Calculated properties

cubic Ni (Fm-3m)
functional: PBEsol
net magnetic moment μ: 0.66 μB/atom
experimental value: saturation moment per atom 0.6 μB (bulk)

rhombohedral PbMnI4 (R-3m), -0.5% equibiaxial strain in (0001)
functional: LDA
net magnetic moment μ: 0.83 μB/atom

rhombohedral BiRuFe2O6 (R3)
functional: r2SCAN
net magnetic moment μ: 0.10 μB/atom

hexagonal Fe2SnSi (P-6m2)
functional: PBE
net magnetic moment μ: 0.65 μB/atom

orthorhombic MnFe2Pt3Ni6 (Pmm2)
functional: PBE
net magnetic moment μ: 1.19 μB/atom

Fe2AlB2 (Cmmm)
functional: revPBE
net magnetic moment μ: 0.53 μB/atom
experimental value: net moment 0.48 μB/atom (at 2 K, by magnetometry, on a single crystal)

orthorhombic VFe2Sn (Ama2)
functional: PBE
net magnetic moment μ: 0.96 μB/atom

rhombohedral MnPSe3 (R-3)
functional: HSE06
remark: not the ground state
net magnetic moment μ: 1.00 μB/atom

monoclinic CoZn3O4 (Pm)
functional: PBEsol+U
net magnetic moment μ: 0.00 μB/atom

rhombohedral AgCrS2 (R3m), -1% equibiaxial strain in (0001)
functional: PBE+U
net magnetic moment μ: 0.75 μB/atom

NaCl-type TbN, uniaxial [111] strain of -1.6%
functional: PBE
net magnetic moment μ: 3.03 μB/atom
experimental value: unstrained TbN (Fm-3m): saturation moment per atom 3.15 μB (0 K)

MnZnTe2 (R-3m), +1.6% uniaxial strain along [0001]
functional: PBEsol
net magnetic moment μ: 0.93 μB/atom

orthorhombic NaFeH4 (Cmmm)
functional: r²SCAN+rVV10
net magnetic moment μ: 0.32 μB/atom

orthorhombic Nd2PtO4 (Fmmm)
functional: r2SCAN
net magnetic moment μ: 0.00 μB/atom

monoclinic AgCrHfS4 (P2/m)
functional: LDA
remark: doubtful: the k-mesh, or the interpolation on it, may be too coarse
net magnetic moment μ: 0.42 μB/atom

trigonal HfV4S5Se5 (P3m1), at a pressure of 2 GPa
functional: optB86b-vdW
net magnetic moment μ: 0.18 μB/atom